Simulation summary

crystal & symmetry & system & method & remark & result & observed \\
\hline
epsilon-InSe & - & Zn_{Se} (site 1 of 2), 1 in 16 & HSE06+D3(BJ) & - & calculated largest spacing between adjacent energy levels near the Fermi level 0.299 eV; calculated HOMO-LUMO energy gap ΔEHL 0.000 eV & undoped InSe (P-6m2): band gap 1.31 eV (4 K, near-band-edge photoluminescence peak) \\
FrLuS2 & P63/mmc & - & GGA-PBEsol & - & lattice parameter along the a axis 3.969 angstrom; c-axis lattice parameter 16.08 angstrom & - \\
tetragonal Ga2Au2Ba & P4/nmm & In_{Ga} (4-fold site), 1 in 16 & BEEF-vdW & doubtful & density of states N(E) averaged over approximately EF ± 0.4 eV 0.566 states/eV per atom & - \\
Mg4Pt2InAl & P-6m2 & (11-20) surface, 9.0 Å film & HSEsol & doubtful: it includes the strain energy of another functional's geometry & surface energy per unit area 1.19 J m-2 & - \\
monoclinic Cu7Rh3 (110) & C2/m & 7.0 Å film & WC & - & density of states N(E) averaged over approximately EF ± 0.2 eV 1.070 states/eV per atom & - \\
tetragonal ZrLaAs & P4/nmm & neutral V_{Zr}, 24-atom cell, from the pure elements & r²SCAN & - & defect formation enthalpy ΔHf 1.44 eV & - \\
ZrPd2Sb & P63/mmc & Ge substituting for Sb, 1 in 8 & MACE-MPA-0 (machine-learned potential) & - & substitution energy 0.03 eV & - \\
tetragonal SnAg (101) & I4/m & 8.9 Å film & HSE & - & E_vac − EF 4.28 eV & - \\
tetragonal HfAsP & P4/nmm & - & GGA-PBEsol & - & formation energy -0.91 eV atom⁻¹ & - \\
monoclinic PtTaHfS6 & Cm & - & HSE06+D3(BJ) & - & calculated electronic band gap 0.00 eV & - \\
tetragonal Al2AuBaGe (100) & I4mm & 6.6 Å film & PET-MAD-S 1.6 (machine-learned potential) & - & surface energy per unit area 1.00 J m-2 & - \\
monoclinic GaZnAgSe3 (010) & Cm & 6.0 Å film & N12-SX & - & calculated electronic band gap 2.45 eV & - \\
hexagonal InMo3S3 & P6_3/m & - & GGA-PBEsol & - & bulk elastic modulus 43 GPa & - \\
K2CaSnO4 & P2/m & neutral Ca-on-K antisite (site 2 of 2), 32-atom cell, from the pure elements & PET-OMat-S+D3(BJ) (machine-learned potential) & - & defect formation enthalpy ΔHf -1.73 eV & - \\
monoclinic ordered Cd0.875Hg0.125Se0.875Te0.125 & Cm & - & HSE & - & calculated largest spacing between adjacent energy levels near the Fermi level 1.013 eV; calculated HOMO-LUMO energy gap ΔEHL 1.013 eV & - \\
monoclinic Tl5F3Br2 (010) & C2/m & 8.6 Å film & HSE03+SOC & - & calculated electronic band gap 3.22 eV & - \\